DFT results

DFT (r2SCAN) run on WNiSrBaO6 (F-43m), -1.6% uniaxial strain parallel to [001] finished: density = 7.385 g/cm³, mean distance to the closest neighbouring atom = 2.111 angstrom, shortest Sr–X distance (X in the first shell) = 2.810 angstrom, longest Sr bond length in the first coordination shell = 2.839 angstrom, average transverse strain = 0.495 %
DFT (PBEsol) run on Sn4Se5S3 (Cm), -2% (010) biaxial strain (remark: doubtful) finished: reciprocal of the direction-averaged inverse hole effective mass = 0.628 mₑ
DFT (PBE) run on PbGeI4 (C2/m) finished: average I-site bond length (first coordination sphere) = 3.583 angstrom
MACE-MPA-0+D3(BJ) (machine-learned potential) run on delafossite TaAgN2 (R-3m) finished: lowest zone-centre optic mode frequency (negative when imaginary) = -73.53 cm-1
DFT (r2SCAN) run on Sr2HfTiO6 (strontium hafnium titanium oxide) (Pmm2) (remark: doubtful) finished: reciprocal of the direction-averaged inverse hole effective mass = 1.278 mₑ
DFT (PBE) run on In2GaP3 (P3m1), on the lattice of In2GaAs3 (remark: doubtful) finished: G_Hill = 28.37 GPa, Hill-averaged Young's modulus = 66.69 GPa, elastic stiffness coefficient c11 = 72.83 GPa, elastic stiffness coefficient c12 = 19.35 GPa, elastic stiffness coefficient c13 = 9.24 GPa, elastic stiffness coefficient c33 = 86.64 GPa
DFT (PBE) run on gray tin (tin) finished: volume per atom = 36.8 Å^3/atom; vs lab value: volume 34.19 Å³/atom (diffraction)
DFT (r2SCAN) run on ThTc2Si2 (thorium technetium silicide) (I4/mmm), +0.8% (001) biaxial strain finished: density of states within about 0.2 eV of the Fermi energy = 0.774 states/eV per atom, ⟨σ_∥⟩ (tension positive) = 1.614 GPa
SCAN run on arsenic(III) sulfide, 2D slab, uniaxial strain ε_yy = +2%, y in-plane and ⊥ shortest lattice vector finished: electron affinity χ = 3.86 eV
PBE+D3(BJ) run on Zr5AsPTe4 (R3m), +1% (0001) biaxial strain finished: a = 3.831 angstrom, c-axis lattice parameter = 60.38 angstrom, density = 6.959 g/cm³, mean distance to the closest neighbouring atom = 2.751 angstrom, shortest Zr–X distance (X in the first shell) = 2.585 angstrom, longest Zr bond length in the first coordination shell = 2.965 angstrom
GLLB-SC run on InGaSe2 (indium gallium selenide) (P3m1) finished: conduction-band effective mass = 0.13 mₑ
HSE06@PBE run on tin(II) telluride, 2D slab finished: calculated energy gap = 0.76 eV
PET-OMat-S (machine-learned potential) run on magnesium peroxide (P42/mnm) finished: relative energy E_rel (reference: R-3m structure) = 566.8 meV per atom
DFT (r2SCAN) run on Nb3MoN4 (niobium molybdenum nitride) (Pm-3m) finished: volume per atom = 10.8 Å^3/atom
DFT (PBEsol) run on Zn2SSe (Cm) finished: ΔH_f = -0.73 eV atom⁻¹
DFT (r2SCAN) run on YSc3Sb4 (yttrium scandium antimonide) (R-3m) finished: density of states within about 0.2 eV of the Fermi energy = 0.140 states/eV per atom
MACE-MPA-0 (machine-learned potential) run on Sr3Zr2O7 (I4/mmm) finished: volume per atom = 15.5 Å^3/atom
GFN1-xTB (tight binding) run on wurtzite boron phosphide (P63mc), at 7.5 GPa finished: volume per atom = 11.5 Å^3/atom; vs lab value: BP (F-43m) at ambient pressure: volume 11.68 Å³/atom (diffraction)
rigid-ion Morse (force field) run on GeSi3O8 (C2), +1% (001) biaxial strain finished: strain energy per atom = 0.333 meV per atom, ⟨σ_∥⟩ (tension positive) = 0.315 GPa
PET-OMat-S+D3(BJ) (machine-learned potential) run on In2TeSe (R3m) finished: ΔH_f = -0.37 eV atom⁻¹
rVV10 run on WSnS2Se2 (P3m1), constrained to the SnGeS2Se2 lattice finished: bulk elastic modulus = 34 GPa
rSCAN run on Si2GeSn (R3m), +1.6% uniaxial strain parallel to [1-100] finished: strain energy per atom = 2.321 meV per atom, σ_uniaxial (tensile > 0) = 1.858 GPa
PET-OMat-S (machine-learned potential) run on CdB2CGe (Pmn21) finished: ΔH_f = 0.53 eV atom⁻¹
PET-OMat-S+D3(BJ) (machine-learned potential) run on γ-In2S3 (P-3m1), -2% biaxial strain in the (0001) plane finished: strain energy per atom = 8.023 meV per atom, ⟨σ_∥⟩ (tension positive) = -3.006 GPa
DFT (PBEsol) run on Rb2PbO2 (P212121) (remark: without LO-TO splitting) finished: maximum zone-center phonon frequency (no LO-TO splitting) = 517 cm-1
SevenNet-0 (machine-learned potential) run on GeSi2N4 (Imma), -0.8% (001) biaxial strain finished: strain energy per atom = 1.548 meV per atom, ⟨σ_∥⟩ (tension positive) = -3.466 GPa
DFT (PBEsol) run on scandium niobate (P-4m2) finished: volume per atom = 10.4 Å^3/atom
SevenNet-0 (machine-learned potential) run on MgO (P42/mnm) finished: bulk elastic modulus = 102 GPa; vs lab value: MgO (periclase, Fm-3m): bulk modulus 163 GPa (adiabatic)
DFT (PBE) run on L12 InLa3, +2% (110) biaxial strain (remark: without LO-TO splitting) finished: maximum zone-center phonon frequency (no LO-TO splitting) = 100 cm-1
PET-MAD-S 1.6 (machine-learned potential) run on CoHfGe2Si2 (R3m), -2% (11-20) biaxial strain finished: volume per atom = 15.7 Å^3/atom
DFT (r2SCAN) run on BaHfTi2O7 (barium hafnium titanium oxide) (Imma) finished: density = 6.415 g/cm³, mean distance to the closest neighbouring atom = 2.017 angstrom, a = 6.894 angstrom, unit-cell parameter b = 7.394 angstrom, c-axis lattice parameter = 10.63 angstrom, average Hf-site bond length (2 nearest neighbors) = 2.004 angstrom
GFN1-xTB (tight binding) run on GaInPAs (P3m1), -1.2% (0001) biaxial strain finished: strain energy per atom = 2.706 meV per atom, ⟨σ_∥⟩ (tension positive) = -1.519 GPa